DFT results

| Compound | Symmetry | System | Method | Remark | Result | measured |
|---|---|---|---|---|---|---|
| Rh$_{6}$PbGeAs$_{3}$ | P$\bar{6}$m2 | - | DFT (r2SCAN) | - | average volume per atom 16 Å3/atom | - |
| Li8CeO6 | R-3 | - | DFT (r2SCAN) | - | r2SCAN BTE coherent share of κ$_{lat}$ at 300 K 25 %; κ$_{L}$,max/κ$_{L}$,min (r2SCAN, 300 K) 1.0; minimum over directions of the r2SCAN lattice thermal conductivity (LTC) at 300 K 3.11 W/mK; r2SCAN average phonon linewidth-to-frequency ratio at 300 K 7.6 %; lattice thermal conductivity along the most conductive direction at 300 K (BTE, r2SCAN) 3.20 W/mK; thermal-conductivity-weighted median phonon mean free path at 300 K from r2SCAN BTE calculations 26.2 nm | - |
| ScRhO$_{3}$ | R3c | - | the Wannier-Mott model (on r²SCAN's masses and permittivity) | - | Wannier-Mott exciton binding energy 0.325 eV; exciton Bohr radius (Wannier-Mott model) 2.6 Å | - |
| ZrNb$_{3}$Sn$_{2}$C$_{2}$ | P3m1 | wavelength: 450, thickness: 10 | DFT-PBEsol | - | smallest eigenvalue of the plasma frequency tensor 2.94 eV; optical reflectivity at a wavelength of 450 nm 48 %; localised surface plasmon Q factor (−ε$_{1}$/ε$_{2}$) for 450 nm light 0.00; lightness L* 74; redness (a*) 2; color coordinate b* -2 | - |
| MgZnO2 | I41/amd | - | DFT-PBE | - | average volume per atom 10 Å3/atom | - |
| ScZr$_{2}$Tc | Fm$\bar{3}$m | - | DFT (r2SCAN) | the magnetic order is undecided | net spin moment 0.1 Bohr magnetons per atom | - |
| HgTh$_{2}$N$_{2}$Te$_{2}$ | P$\bar{4}$m2 | - | hybrid DFT (HSE06) | - | average volume per atom 25 Å3/atom | - |
| RhSb | P6$_{3}$/mmc | - | DFT (r2SCAN) | - | average volume per atom 19 Å3/atom | RhSb (Pnma): volume = 18.26 Å³/atom (diffraction) |
| Ba$_{2}$ZrS$_{4}$ | I4/mmm | - | r²SCAN+rVV10 | without LO-TO splitting | highest phonon wavenumber at q = 0 (without LO–TO splitting) 367 cm-1 | - |
| Li$_{8}$Sb$_{3}$ | Immm | - | anisotropic Eliashberg theory in PBEsol | - | T$_{c}$ (aniso. Eliashberg) 0.0 K | - |
| Hf$_{2}$MoGe$_{2}$ | P4/mbm | - | DFT (r2SCAN) | - | average volume per atom 17 Å3/atom | - |
| InAl4P5 | I-4 | - | r²SCAN+rVV10 | - | m$_{h}$* along the heaviest direction 0.61 m0; VB1–VB2 splitting at the VBM 0.00 eV; minimum energy separation to the next conduction band for states near the CBM 0.55 eV; minimum splitting between the top two valence bands near the VBM 0.00 eV | - |